Computed values

With revPBE+D3(BJ), we obtain for AuCuSn2 (P-3m1) (+3% biaxial strain in the (10-10) plane, other dimensions held) a density of states N(E) averaged over approximately E_F ± 0.2 eV of 0.342 states/eV per atom, an average Fermi velocity of 10.96 10⁵ m/s, a strain-induced change in total energy of 21.40 meV per atom and an average in-plane normal stress (+ tensile, − compressive) of 5.132 GPa.

With DFT-PBEsol, we obtain for antifluorite magnesium plumbide a density of states N(E) averaged over approximately E_F ± 0.2 eV of 0.097 states/eV per atom.

With PBE+D3(BJ), we obtain for body-centered cubic sodium a density of states N(E) averaged over approximately E_F ± 0.2 eV of 0.438 states/eV per atom, an average Fermi velocity of 11.03 10⁵ m/s, a G_H of 3.34 GPa, an E_VRH of 8.88 GPa, a C11 of 9.99 GPa and a C12 of 8.07 GPa. In the lab, it shows a shear modulus of 1.7 GPa (295 K, acoustic), a Young's modulus of 3.9 GPa (polycrystal, 295 K, nanoindentation), a C11 of 7.69 GPa (bcc, single crystal, 299 K, adiabatic) and a C12 of 6.24 GPa (single crystal, 299 K, adiabatic).

Calculations on ZrHf2NbSi4 (Pmmm) with vdW-DF-cx yield a density of states N(E) averaged over approximately E_F ± 0.2 eV of 0.514 states/eV per atom.

Calculations on B2 MgSc (Pm-3m) with DFT-PBE yield a density of states N(E) averaged over approximately E_F ± 0.2 eV of 1.228 states/eV per atom and an average Fermi velocity of 3.245 10⁵ m/s.

With DFT-r2SCAN, we obtain for MoPt2-type VPt2 (-1.2% biaxial strain in the (100) plane) a density of states N(E) averaged over approximately E_F ± 0.2 eV of 0.660 states/eV per atom, an average Fermi velocity of 4.754 10⁵ m/s, a strain-induced change in total energy of 7.131 meV per atom and an average in-plane normal stress (+ tensile, − compressive) of -6.517 GPa.

Calculations on Pd2GeSi (C222) with LAK yield a density of states N(E) averaged over approximately E_F ± 0.2 eV of 0.345 states/eV per atom and an average Fermi velocity of 5.887 10⁵ m/s.

Calculations on HfZrNbN3 (I4mm) (+1.6% biaxial strain in the (001) plane) with DFT-PBEsol yield a density of states N(E) averaged over approximately E_F ± 0.2 eV of 0.370 states/eV per atom, a strain-induced change in total energy of 11.88 meV per atom and an average in-plane normal stress (+ tensile, − compressive) of 10.48 GPa.

With DFT-PBE, we obtain for SrAl2GeO6 (P4/mmm) (at 2 GPa) a density of states N(E) averaged over approximately E_F ± 0.2 eV of 0.683 states/eV per atom.

With DFT-PBEsol, we obtain for TiMoN2 (R-3m) a density of states N(E) averaged over approximately E_F ± 0.2 eV of 0.554 states/eV per atom and an average Fermi velocity of 5.365 10⁵ m/s.

Calculations on HfTi3Si3Ge (Pm) with LAK yield a density of states N(E) averaged over approximately E_F ± 0.2 eV of 0.252 states/eV per atom.

With DFT (LDA), we obtain for NbMoS2Se2 (P3m1) (-3.6% biaxial strain in the (0001) plane) a density of states N(E) averaged over approximately E_F ± 0.2 eV of 0.492 states/eV per atom.

Calculations on ordered NbS0.5Se1.5 (P3m1) with PBE+D3(BJ) yield a density of states N(E) averaged over approximately E_F ± 0.2 eV of 0.914 states/eV per atom.

With LAK, we obtain for ordered PbGe0.25Sn0.75 (P2) (+2% uniaxial strain along [001]) a density of states N(E) averaged over approximately E_F ± 0.2 eV of 0.143 states/eV per atom.

With rSCAN, we obtain for Ni5In4Sn (Cm) a density of states N(E) averaged over approximately E_F ± 0.2 eV of 0.637 states/eV per atom.

With DFT-r2SCAN, we obtain for CuZnO2 (R3m) a density of states N(E) averaged over approximately E_F ± 0.2 eV of 0.617 states/eV per atom and an average Fermi velocity of 2.443 10⁵ m/s.

With r2SCAN+rVV10, we obtain for TaPt2S6 (C2/m) a density of states N(E) averaged over approximately E_F ± 0.2 eV of 0.498 states/eV per atom.

Calculations on hexagonal Co2Ge (P63/mmc) (at 10 GPa) with DFT-r2SCAN yield a density of states N(E) averaged over approximately E_F ± 0.2 eV of 0.849 states/eV per atom.

Calculations on AlB2-type niobium diboride (P6/mmm) with optB86b-vdW yield a density of states N(E) averaged over approximately E_F ± 0.2 eV of 0.354 states/eV per atom and an average Fermi velocity of 8.009 10⁵ m/s.

Calculations on Ti2HfCN2 (I4/mmm) (-4.5% uniaxial strain along [001]) with DFT-PBE yield a density of states N(E) averaged over approximately E_F ± 0.2 eV of 0.347 states/eV per atom.

With WC, we obtain for antimony (Sb) (Pm-3m) (at 3 GPa) a density of states N(E) averaged over approximately E_F ± 0.2 eV of 0.478 states/eV per atom and an average Fermi velocity of 16.04 10⁵ m/s.

With optB88-vdW, we obtain for ordered Hf0.75Ti0.25N (R-3m) a density of states N(E) averaged over approximately E_F ± 0.2 eV of 0.324 states/eV per atom.

Calculations on ZrNb2CN2 (Immm) (on the lattice of TaNb2CN2) with DFT-PBE yield a density of states N(E) averaged over approximately E_F ± 0.2 eV of 0.396 states/eV per atom.

Calculations on LaGa2 (P6/mmm) with AM05 yield a density of states N(E) averaged over approximately E_F ± 0.2 eV of 0.563 states/eV per atom and an average Fermi velocity of 4.511 10⁵ m/s.